With PET-OMAD-S (machine-learned potential), we obtain for ordered CdS0.25Se0.5Te0.25 (space group P3m1) (ε_biax = +2% in the (0001) plane, all other strains zero) (remark: without LO-TO splitting) a highest optical phonon frequency at Γ of 256 cm^-1. Calculations on Pb2ZrTiO6 (space group P4/mmm) with MACE-MPA-0 (machine-learned potential) (remark: without LO-TO splitting) yield a highest optical phonon frequency at Γ of 716 cm^-1. With PET-OMat-S (machine-learned potential), we obtain for GePbCSn (space group P-4m2) (remark: without LO-TO splitting) a highest optical phonon frequency at Γ of 448 cm^-1. With PBE, we obtain for antifluorite Mg2Sn (space group Fm-3m) (+4.5% shear strain between [001] and [110]) (remark: without LO-TO splitting) a highest optical phonon frequency at Γ of 212 cm^-1. Experimentally, unstrained Mg2Sn (antifluorite, Fm-3m) has a highest zone-centre phonon of 221 cm⁻¹ (ceramic, 300 K, Raman spectroscopy). Calculations on Co5Ni2Cu (space group P3m1) with EAM (force field) (remark: without LO-TO splitting) yield a highest optical phonon frequency at Γ of 314 cm^-1. With PBEsol, we obtain for B2AsSb (space group P3m1) (remark: without LO-TO splitting) a highest optical phonon frequency at Γ of 671 cm^-1. Calculations on Zr2Rh (space group I4/mcm) with PET-OMat-S (machine-learned potential) (remark: without LO-TO splitting) yield a highest optical phonon frequency at Γ of 206 cm^-1. Calculations on In6As5Sb (space group Pm) with PET-MAD-S 1.6 (machine-learned potential) (remark: without LO-TO splitting) yield a highest optical phonon frequency at Γ of 214 cm^-1. With PBE, we obtain for RbAgCl2 (space group P-3m1) (remark: without LO-TO splitting) a highest optical phonon frequency at Γ of 167 cm^-1. With r²SCAN, we obtain for ordered Sc0.25In0.25Al0.5N (space group P3m1) (at 1.5 GPa) (remark: without LO-TO splitting) a highest optical phonon frequency at Γ of 784 cm^-1. With PET-MAD-S 1.6 (machine-learned potential), we obtain for Cd3F2Br4 (space group I4/mmm) (remark: without LO-TO splitting) a highest optical phonon frequency at Γ of 509 cm^-1. Calculations on AgBS2 (space group R3m) with PET-OMAD-S (machine-learned potential) (remark: without LO-TO splitting) yield a highest optical phonon frequency at Γ of 872 cm^-1. With SevenNet-0 (machine-learned potential), we obtain for a 2D form of HfSSe (uniaxial Δa/a_0 = +1.6% at fixed transverse dimensions, with a the shortest lattice vector) (remark: without LO-TO splitting) a highest optical phonon frequency at Γ of 297 cm^-1. Calculations on Fe7Co6Ni (space group P2/m) with MEAM (force field) (remark: without LO-TO splitting) yield a highest optical phonon frequency at Γ of 300 cm^-1. Calculations on LiBaLuTeO6 (space group F-43m) with SevenNet-l3i5 (machine-learned potential) (remark: without LO-TO splitting) yield a highest optical phonon frequency at Γ of 720 cm^-1. Calculations on ordered Cd0.5Hg0.5Se0.5Te0.5 (space group Pmm2) with Stillinger-Weber (force field) (remark: without LO-TO splitting) yield a highest optical phonon frequency at Γ of 232 cm^-1. With r2SCAN+rVV10, we obtain for YAlBN3 (space group P3m1) (remark: without LO-TO splitting) a highest optical phonon frequency at Γ of 1067 cm^-1. With PET-OMAD-S (machine-learned potential), we obtain for PbCdSTe (space group Pmm2) (remark: without LO-TO splitting) a highest optical phonon frequency at Γ of 120 cm^-1. With PBEsol, we obtain for Y3AlN4 (space group R-3m) (remark: without LO-TO splitting) a highest optical phonon frequency at Γ of 615 cm^-1. With PBE, we obtain for In2GaAlN4 (space group Cm) (remark: without LO-TO splitting) a highest optical phonon frequency at Γ of 671 cm^-1. Calculations on CaC6 (space group Pm-3m) with MACE-MPA-0 (machine-learned potential) (remark: without LO-TO splitting) yield a highest optical phonon frequency at Γ of 1318 cm^-1. Measurements on CaC6 (stage-1 graphite intercalation compound, R-3m) find a highest zone-centre phonon of 1511 cm⁻¹ (Raman scattering). Calculations on magnesium germanium nitride (space group P3m1) (at 6 GPa) with PET-OMat-S (machine-learned potential) (remark: without LO-TO splitting) yield a highest optical phonon frequency at Γ of 814 cm^-1. With PBEsol, we obtain for GeSi7 (space group R3m) (on the lattice of SnSi7) (remark: without LO-TO splitting) a highest optical phonon frequency at Γ of 472 cm^-1. With PW91, we obtain for InCu3O2 (space group R-3m) (+3.6% biaxial strain in the (0001) plane) (remark: without LO-TO splitting) a highest optical phonon frequency at Γ of 601 cm^-1. Calculations on TiSTe (space group P63mc) with PBE+D3(BJ) (remark: without LO-TO splitting) yield a highest optical phonon frequency at Γ of 369 cm^-1. With LDA, we obtain for fluorite-type cobalt disilicide (space group Fm-3m) (at 5 GPa) (remark: without LO-TO splitting) a highest optical phonon frequency at Γ of 364 cm^-1. With PET-OMAD-S (machine-learned potential), we obtain for InLiO (space group P4/mmm) (remark: without LO-TO splitting) a highest optical phonon frequency at Γ of 350 cm^-1. With PBE+D3(BJ), we obtain for NaH (space group Fm-3m) (+2.4% uniaxial strain along [001]) (remark: without LO-TO splitting) a highest optical phonon frequency at Γ of 584 cm^-1. Experimentally, unstrained NaH (Fm-3m) has a highest zone-centre phonon of 500.3 cm⁻¹ (powder, zone-centre TO phonon). Calculations on NiAgCuAl (space group F-43m) with EAM (force field) (remark: without LO-TO splitting) yield a highest optical phonon frequency at Γ of 235 cm^-1. Calculations on L10 NiFe ((001) biaxial strain, ε = +1%) with EAM (force field) (remark: without LO-TO splitting) yield a highest optical phonon frequency at Γ of 298 cm^-1. With PBEsol, we obtain for hexagonal gallium mononitride ((0001) biaxial strain, ε = -1%) (remark: without LO-TO splitting) a highest optical phonon frequency at Γ of 686 cm^-1. Measurements on unstrained GaN (P63mc) find a highest zone-centre phonon of 692 cm⁻¹ (300 K, inelastic x-ray scattering). With SevenNet-l3i5 (machine-learned potential), we obtain for AuAgZn2 (space group Fm-3m) (+2.4% biaxial strain in the (001) plane) (remark: without LO-TO splitting) a highest optical phonon frequency at Γ of 140 cm^-1.